With HSE12, we obtain for rhombohedral ZnCN₂ (space group R3̄m, rhombohedral) a theoretical bandgap of 3.82 eV. In experiments on ZnCN2 (I-42d), the band gap is 4.32 eV (indirect gap).
With rVV10, we obtain for C4H6N6O3 (space group C2/c) a theoretical bandgap of 1.99 eV.
Calculations on monoclinic intermetallic Y₂Pt₆Al (space group C2/m, monoclinic) ((001)-plane biaxial strain: +0.75%) with DFT (PBEsol) yield a theoretical bandgap of 0.00 eV.
With HSE06 hybrid DFT, we obtain for tetragonal HfSnO₄ (hafnium tin oxide) (space group P4̄m2, tetragonal) (P = 9 GPa) a theoretical bandgap of 3.51 eV.
Calculations on tetragonal ordered PbZr₀.₅Ti₀.₅O₃ (space group P4/mmm, tetragonal) with DD-RSH-CAM yield a theoretical bandgap of 3.43 eV.
Calculations on monoclinic H₄MnO₂Cl₂ (space group C2/m, monoclinic) (ε_[001] = -1.5%, uniaxial) with r2SCAN meta-GGA (remark: not the ground state) yield a theoretical bandgap of 2.99 eV.
Calculations on B1 PuSb ((001) plane strained biaxially by +2.25%, remaining dimensions unchanged) with HSE06 hybrid DFT yield a theoretical bandgap of 0.00 eV.
With HSE06 hybrid DFT, we obtain for orthorhombic Al₂BAs₃ (space group Imm2, orthorhombic) (shear strain of +2.25% between the [001] and [100] directions) a theoretical bandgap of 1.39 eV.